DFT results

Mg2SSe [R3m]
functional: r²SCAN
calculated smallest direct gap: 3.402 eV

NbFeBi [F-43m], on the lattice of NbFeSb
functional: r²SCAN
calculated smallest direct gap: 1.675 eV

CaNi2O4 [I41/a], +3.6% biaxial strain in the (001) plane
functional: SCAN
maximum atom-resolved spin moment: 0.703 μB
mean in-plane stress (negative in compression): 6.612 GPa

HfO2 [P42/nmc], +2% biaxial strain in the (001) plane, other dimensions held
functional: GGA-PBE
frequency of the lowest Γ-point optical mode (negative values denote imaginary frequencies): -64.34 cm⁻¹

cubic TiO2 [Fm-3m]
functional: HSE
calculated smallest direct gap: 3.372 eV
experiment: TiO2 (anatase, I41/amd): smallest direct gap = 3.98 eV (experiment quoted from earlier work)

ZrHfO4 [P-4m2]
functional: GW (G0W0 from PBEsol)
calculated VBM–CBM gap: 6.0 eV

delta′-NbN [P63/mmc]
functional: GGA-PBE
atomic volume: 11 Å3/atom
experiment: volume = 10.55 Å³/atom (diffraction)

CuGaO2 [I4mm], at 4 GPa
functional: PBE+D3(BJ)
atomic volume: 12 Å3/atom
experiment: CuGaO2 (R-3m) at ambient pressure: volume = 11.32 Å³/atom (diffraction)

Ti2Pt2SiGe [P-4m2]
functional: GGA-PBEsol
stiffness matrix element C13: 143.0 GPa
stiffness matrix element C33: 234.2 GPa
stiffness matrix element C44: 90.71 GPa
polycrystalline Poisson's ratio ν (Hill average): 0.325
speed of sound (longitudinal, polycrystalline): 5.262 km/s
transverse elastic wave velocity in the polycrystal: 2.682 km/s

TlGaTe2, two-dimensional (2D) nanosheet, uniaxially strained in-plane by +1.5%, normal to a shortest lattice vector, remaining dimensions unchanged
functional: HSE06@PBE
calculated smallest direct gap: 1.228 eV

AlSb [F-43m], +3% uniaxial strain along [001]
functional: GGA-PBEsol
atomic volume: 29 Å3/atom
experiment: unstrained AlSb (F-43m): volume = 28.86 Å³/atom (diffraction)

h-BN [P63/mmc], under uniaxial strain of +0.8% in the [1-100] direction
functional: r²SCAN
calculated smallest direct gap: 4.127 eV
experiment: BN (hexagonal (layered), P63/mmc): smallest direct gap = 6.42 eV (film, 300 K, photocurrent excitation spectroscopy)

wurtzite BeSe [P63mc], -1.5% biaxial strain in the (0001) plane
functional: GGA-PBE
atomic volume: 17 Å3/atom

La2BiF2Cl [P4mm]
functional: r²SCAN
remark: without LO-TO splitting
top zone-centre optical mode: 277 cm⁻¹

Pb2ZrTiO6 [Amm2], -2.25% biaxial strain in the (001) plane, other dimensions held
functional: GGA-PBE
remark: doubtful
hole conductivity effective mass (directional harmonic mean): 0.546 m_0

TiSSe [R3m]
functional: LDA (VWN)
⟨vF⟩: 2.091 10⁵ m/s

Nb6AsP5 [C2], under uniaxial strain of +1% in the [100] direction
functional: GGA-PBE
atomic volume: 16 Å3/atom

ZrS2, two-dimensional (2D) nanosheet, uniaxial ε = +1% along the shortest lattice translation
functional: HSE
calculated smallest direct gap: 2.558 eV

MgZn4S5 [R3m], -1.2% uniaxial strain along [11-20]
functional: CHGNet 0.3.0 (machine-learned potential)
atomic volume: 21 Å3/atom

HfSnS2Se2, two-dimensional (2D) nanosheet, -1% in-plane uniaxial strain perpendicular to the shortest lattice vector
functional: MS2
remark: doubtful
ionization energy: 6.3 eV

LiCrS2 [C2/m], -0.8% equibiaxial strain in (001)
functional: HSE
maximum atom-resolved spin moment: 2.965 μB
experiment: unstrained LiCrS2 (P-3m1): ordered moment = 2.26 μB (powder, for Cr, neutron diffraction)

PdNi3SiGe3 [Pm]
functional: DFT-LDA
minimum distance from Ni to its nearest neighbors: 2.270 Å
first-shell Ni bond distance (max.): 2.823 Å

YInN2 [R-3m]
functional: GW (G0W0 from PBE)
calculated smallest direct gap: 2.296 eV

PbLa2TiO6 [R-3]
functional: r²SCAN
mass density: 6.974 g/cm3
average nearest-neighbour interatomic distance: 2.108 Å
lattice parameter a: 6.089 Å
length of lattice vector c: 13.99 Å
mean Pb-site bond distance (CN = 6): 2.498 Å

Pb5CdTe6 [C2/m], under uniaxial strain of +4.5% in the [010] direction
functional: GFN1-xTB (tight binding)
E_strained − E_unstrained: 8.987 meV per atom
uniaxial stress (+ tensile, − compressive): 2.247 GPa

HfTiNbN3 [P-3m1], -1.5% uniaxial strain along [0001]
functional: r²SCAN
calculated VBM–CBM gap: 0.0 eV

ZrGeO4 [Pmmm]
functional: rigid-ion Morse (force field)
frequency of the lowest Γ-point optical mode (negative values denote imaginary frequencies): -97.05 cm⁻¹

Li3VO4 [Pmn21], +1.5% biaxial strain in the (001) plane, other dimensions held
functional: GLLB-SC
calculated VBM–CBM gap: 6.0 eV
experiment: unstrained Li3VO4 (Pmn21): optical gap = 3.87 eV (single crystal, UV-visible transmission edge)

Fe3PtPdNi [Amm2], under uniaxial strain of -1.6% in the [100] direction
functional: GGA-PBE
net magnetic moment μ: 1.6 μB per atom

ZnSnGe2O7 [C2]
functional: r²SCAN
mean Zn-site bond distance (CN = 4): 2.054 Å

Mo2SSe3 [P3m1]
functional: GGA-PBEsol
remark: doubtful: it includes the strain energy of another functional's geometry
heat of formation: -0.8 eV per atom

Mo4O5 [I4/m], at the lattice parameters of Ti4O5
functional: GGA-PBE
density of electronic states g(E) within roughly 0.2 eV on either side of the Fermi level: 0.512 states/eV per atom